[r2SCAN+U] nickelic oxide (Fddd, no. 70): theoretical band gap = 0.43 eV
[r2SCANh] GaAg2BS4 (I-4, no. 82): formation energy = -0.51 eV/atom
[r2SCAN+rVV10] CoKCl4 (C2/c, no. 15): volume = 24.8 Å³/atom
[r2SCAN meta-GGA] CdPb2TeO6 (C2/c, no. 15): density = 8.83 g/cm³, energy above competing phases = 5 meV/atom, cohesive energy = 3.88 eV/atom; vs lab value: CdPb2TeO6 (monoclinic): density = 8.932 g/cm³ (calculated from X-ray cell)
[r2SCAN meta-GGA] Rh3PaB (Pm-3m, no. 221): net magnetic moment = 0.18 μB/atom
[HSE06 hybrid DFT] TbNbO4 (Cmcm) (remark: 4f levels left out): theoretical band gap = 5.95 eV
[r2SCAN meta-GGA] K4Na5Rh2O9 (P-1): net magnetic moment = 0.00 μB/atom
[r2SCAN meta-GGA] Mg7Na6 (P6/mmm, no. 191), non-spin-polarized: formation energy = 0.17 eV/atom
[r2SCAN meta-GGA] CdIr3Ba2 (R-3m, no. 166): volume = 21.6 Å³/atom
[DFT (PBE)] Mg7Nd (P4/mmm, no. 123): volume = 24.6 Å³/atom
[r2SCAN+rVV10] Tl3NaCl4 (I-43m, no. 217): theoretical least direct gap = 2.53 eV
[r2SCAN meta-GGA] PdEu (Cmcm, no. 63): largest atomic moment = 6.77 μB, magnetisation = 1.64 T, size of the spin polarisation at Fermi level = 87 %, lead of parallel spins over the best other order = 0.0 meV per magnetic atom
[DFT (PBE)] disilver selenide (I-4m2, no. 119): volume = 45.7 Å³/atom; vs lab value: Ag2Se (P212121): volume = 19.86 Å³/atom (290 K, diffraction)
[r2SCAN+rVV10] Mg2In2Se5 (Imm2): formation energy = -0.99 eV/atom
[r2SCAN meta-GGA] KIF6 (R3): volume = 16.5 Å³/atom
[r2SCAN meta-GGA] Sn2AuCs2 (I-4, no. 82): formation energy = -0.35 eV/atom
[HSE06 hybrid DFT] rhombohedral sodium azide: theoretical least direct gap = 5.81 eV
[HSE06 hybrid DFT] AgPbAuO2 (C2/c): theoretical band gap = 1.45 eV
[r2SCAN+rVV10] Ti3MnS6 (R-3, no. 148): net magnetic moment = 0.33 μB/atom
[r2SCAN meta-GGA] TaKRb2Se4 (Cmc21, no. 36): formation energy = -1.34 eV/atom
[DD-r2SCANH with spin-orbit coupling] AgCsTe (Cmcm, no. 63): excess of the least direct gap over the band gap by DD-r2SCANH = 0.36 eV
[r2SCAN+U+rVV10] dicalcium ferrite (Pmc21, no. 26): largest altermagnetic splitting = 0.11 eV, mean altermagnetic splitting = 0.029 eV, lead of the best altermagnetic order over the best other = 31.2 meV per magnetic atom
[r2SCAN meta-GGA] sodium trifluorocuprate (Pnma, no. 62): volume = 11.6 Å³/atom
[r2SCAN meta-GGA] CaMg2MnH8 (P-3m1): density = 2.31 g/cm³, energy above competing phases = 26 meV/atom, cohesive energy = 2.62 eV/atom
[r2SCAN meta-GGA] Ni6Sc2B (P4/mmm, no. 123): formation energy = -0.46 eV/atom
[r2SCAN meta-GGA] SrFeO3 (R3m): largest atomic moment = 3.49 μB, magnetisation = 0.00 T, lead of parallel spins over the best other order = -25 meV per magnetic atom; vs lab value: SrFeO3 (Pm-3m): saturation moment per atom = 0.7 μB (in a saturating field, 4 K, pulsed-field magnetization along [111]); SrFeO3 (cubic perovskite, Pm-3m): ordered moment = 2.7 μB (for Fe, 77 K, stoichiometric, helical order)
[r2SCAN+U, with Eu²⁺ and U = 5 eV] Eu2CaO3 (C2/c, no. 15): position of the lowest empty 4f level by r2SCAN+U = 12.7 eV, position of the highest filled 4f level by r2SCAN+U = 2.4 eV
[r2SCAN+rVV10] AuBaTeF (Cmce, no. 64): volume = 23.9 Å³/atom
[r2SCAN+rVV10] Ca4SbAsO (P4/nmm, no. 129): net magnetic moment = 0.00 μB/atom
[HSE06 hybrid DFT] Au2RbAs (Pnma, no. 62): theoretical band gap = 2.04 eV
[the RPA on formation and cohesion (on PBEsol's orbitals)] Cs2PoCl6 (Fm-3m, no. 225): formation energy by the RPA = -1.55 eV per atom, cohesive energy by the RPA = 2.64 eV per atom
[DFT (PBE)] Be5Na2P4 (P-4m2, no. 115): density = 2.22 g/cm³, energy above competing phases = 21 meV/atom, cohesive energy = 3.52 eV/atom